Simulation summary

Sr$_{2}$Mn$_{3}$As$_{2}$O$_{2}$ (I-4m2, #119), on the lattice of Ba2Mn3As2O2
functional: HISS
largest spin moment on one atom: 4.539 μB
expt.: unstrained Sr2Mn3As2O2 (I4/mmm): ordered moment = 3.4 μB (for Mn, 4 K, neutron powder diffraction)

Li$_{2}$MnSnSe$_{4}$ (I-4, #82), -3% biaxial strain in the (001) plane
functional: RS-DDH
largest spin moment on one atom: 4.501 μB

Ba$_{3}$CaFe$_{2}$O$_{9}$ (P-3m1, #164)
functional: vdW-DF-cx+U
remark: not the ground state
largest spin moment on one atom: 2.876 μB

MnPtO$_{4}$ (I4$_{1}$md, #109)
functional: r2SCAN
largest spin moment on one atom: 2.522 μB

NbMoSeTe$_{3}$ (P3m1, #156), -1.5% biaxial strain in the (0001) plane
functional: N12-SX
largest spin moment on one atom: 0.326 μB

MgMn$_{6}$Se$_{5}$Te$_{2}$ (R3m, #160)
functional: r2SCAN
remark: not the ground state
largest spin moment on one atom: 4.582 μB

NiZrO3 (R-3)
functional: mTASK
largest spin moment on one atom: 1.756 μB

Ba$_{2}$CrSbO$_{6}$ (Fm-3m, #225), +1.5% biaxial strain in the (111) plane, other dimensions held
functional: PBEsol
largest spin moment on one atom: 2.515 μB
energy relative to the unstrained cell: 6.783 meV/atom
mean in-plane stress, positive in tension: 5.417 GPa

AgCuF$_{6}$ (P312, #149), +1.2% shear strain between [11-20] and [1-100]
functional: LDA+U
remark: doubtful: a missing or small moment may come from starting with too little spin, or none
largest spin moment on one atom: 0.000 μB
energy relative to the unstrained cell: 0.105 meV/atom
shear stress: 0.240 GPa

Mn3HgSe2Te2 (P3m1)
functional: HSE06
remark: not the ground state
largest spin moment on one atom: 4.566 μB

AgMn$_{2}$GaSe$_{4}$ (I-42m, #121)
functional: PBEsol+SOC
remark: not the ground state
largest spin moment on one atom: 4.282 μB
largest orbital moment on one atom, in size: 0.011 μB

LiFeF6 (R-3), on the lattice of LiOsF6
functional: LDA
remark: doubtful: it relaxed to a cell whose proportions differ from the given one's by over 8%
largest spin moment on one atom: 2.227 μB

InGaV2As4 (Amm2)
functional: HSE06
largest spin moment on one atom: 1.995 μB

PdNiF$_{6}$ (R-3, #148)
functional: MN15-L
largest spin moment on one atom: 1.836 μB

NiSnO3 (R-3)
functional: r2SCAN+rVV10
largest spin moment on one atom: 1.695 μB

NaTlFe2O4 (C2)
functional: PBEsol
largest spin moment on one atom: 3.032 μB

Cs$_{2}$SrFeO$_{6}$ (Fm-3m, #225)
functional: PBEsol
remark: not the ground state
largest spin moment on one atom: 2.064 μB

Ba$_{4}$ZnCuO$_{6}$ (C2/m, #12)
functional: sX-LDA
largest spin moment on one atom: 0.760 μB

ilmenite NiTiO3 (R-3), -1.5% uniaxial strain along [0001]
functional: HSE06
remark: not the ground state
largest spin moment on one atom: 1.737 μB
energy relative to the unstrained cell: 1.694 meV/atom
uniaxial stress, positive in tension: -3.594 GPa
expt.: unstrained NiTiO3 (R-3): ordered moment = 2.3 μB (for Ni, neutron diffraction)

K$_{3}$MgCoBiO$_{6}$ (C2, #5)
functional: MS1
remark: doubtful: the run may have ended in a false, metastable or unconverged electronic or spin state
largest spin moment on one atom: 0.961 μB

SrNi$_{2}$F$_{6}$ (P-31m, #162)
functional: r2SCAN+rVV10
largest spin moment on one atom: 1.755 μB

Ba2LaRuO6 (P-1, no. 2), +0.5% equibiaxial strain in (100)
functional: r2SCAN+rVV10
remark: not the ground state
largest spin moment on one atom: 1.815 μB
energy relative to the unstrained cell: 0.439 meV/atom
mean in-plane stress, positive in tension: 0.897 GPa
expt.: unstrained Ba2LaRuO6 (P-1): ordered moment = 1.96 μB (powder, for Ru, neutron diffraction)

RbIrF6 (R-3m), on the lattice of KIrF6
functional: LAK
largest spin moment on one atom: 1.401 μB

SbFeO$_{3}$ (Pm, #6)
functional: r2SCAN
remark: not the ground state
largest spin moment on one atom: 3.847 μB